Computed values

| formula | space group | system | method | remark | result | observed |
|---|---|---|---|---|---|---|
| Ti2WFe3 | P4/mmm | - | BEEF-vdW | - | formation energy from the elements -0.2 eV per atom | - |
| RuCo6 | C2/m | - | PBEsol+DMFT | - | maximum PM-phase persistent d-shell moment 0.588 μ_B; maximum equal-time d-shell moment 1.580 μ_B; effective mass enhancement 1.882 | - |
| Lu2Cr2C3 | C2/m | biaxially strained by +0.8% in the (100) plane | r²SCAN | - | longest Lu–neighbour distance in the first coordination sphere 2.558 Å; lattice strain Δd/d0 of the (100) planes -0.850 % | - |
| WTiSiC3 | P3m1 | - | HSE | - | volume 12 Å^3/atom | - |
| Mo3SSe5 | Cm | biaxially strained by +1.5% in the (001) plane | r2SCAN+D3(BJ) | - | directionally averaged hole effective mass (harmonic mean) 0.898 m_e; total energy per atom referenced to zero strain 3.016 meV per atom; mean in-plane stress σ∥ (positive = tensile) 1.708 GPa | - |
| CuVO3 | Im-3 | - | r²SCAN | doubtful: two programs disagree under PBEsol | optical reflectance for 589 nm light 32.60 %; imaginary refractive index (589 nm) 1.621; imaginary refractive index (193 nm) 1.123 | - |
| CaSn2Se3 | P-3m1 | - | LDA | - | median energy of optical excitations 2.836 eV | - |
| Y2Pt2In | P4/mbm | biaxially strained by -1.5% in the (001) plane | GGA-PBEsol | - | mean in-plane stress σ∥ (positive = tensile) -2.031 GPa | - |
| ordered Hf0.75Ti0.25RhSi | Pm | - | HSE | - | density of states within about 0.4 eV of the Fermi energy 0.458 states/eV per atom | - |
| Cs2TlRhF6 | Fm-3m | - | DD-r2SCANH | - | energy at which optical absorption first reaches 10 per micrometre 7.549 eV; optical reflectance for 589 nm light 5.347 %; n(589 nm) 1.602; imaginary refractive index (589 nm) 0.000; n(193 nm) 1.840; imaginary refractive index (193 nm) 0.007 | - |
| ordered TiTe0.5Se0.5 | P-6m2 | in the unit cell of Zr2TeSe | r²SCAN | - | calculated band gap Eg 0.0 eV | - |
| uranium nitride chloride (UNCl) | P4/nmm | [001] axis strained by +3%, remaining dimensions unchanged | HSE | doubtful | calculated band gap Eg 0.7 eV | - |
| CoPt3 | Pm-3m | ε_[001] = -0.5%, uniaxial | MS-PBEl | - | magnetic moment 0.8 μB/atom | unstrained Co0.25Pt0.75 (Pm-3m): saturation moment per atom = 0.61 μB |
| Ta5BSn3 | P63/mcm | - | SevenNet-0 (machine-learned potential) | - | compression modulus 126 GPa | - |
| Nb2Fe3Co | R-3m | - | r²SCAN | - | volume 14 Å^3/atom | - |
| Pb3CdSnTe5 | R3m | +0.8% biaxial strain in the (0001) plane | r²SCAN | - | effective mass of electrons 0.13 m_e | - |
| Zn3SiO2F6 | P-3m1 | - | r2SCAN+D3(BJ) | - | volume 12 Å^3/atom | - |
| Co5CuTi6 | Cmmm | in the unit cell of Co5CuAl6 | GGA-PBEsol | - | density of states within about 0.4 eV of the Fermi energy 1.105 states/eV per atom; G_Hill 53.44 GPa; modulus of elasticity (Hill average) 150.9 GPa; Poisson's ratio (Hill) 0.412; longitudinal acoustic velocity (polycrystalline average) 6.786 km/s; vt (polycrystal) 2.625 km/s | - |
| La3Cu3Sb4 | I-43d | - | r²SCAN | - | median energy of optical excitations 2.409 eV | - |
| Nb5Se4 | I4/m | [100] axis strained by +1.5%, remaining dimensions unchanged | r²SCAN | - | density of states within about 0.2 eV of the Fermi energy 0.507 states/eV per atom; total energy per atom referenced to zero strain 2.268 meV per atom; uniaxial tensile stress (negative in compression) 2.568 GPa | - |
| PtAl5 | P-3m1 | - | MS-PBEl | - | calculated band gap Eg 0.0 eV | - |
| Ru3Ni2Al5 | P2/m | biaxially strained by -0.75% in the (001) plane | AM05 | - | density of states within about 0.2 eV of the Fermi energy 0.247 states/eV per atom | - |
| cinnabar (mercury sulfide) | - | - | LDA | - | directionally averaged hole effective mass (harmonic mean) 0.473 m_e | - |
| Fe7GaAl4 | P-3m1 | - | r²SCAN | - | volume 13 Å^3/atom | - |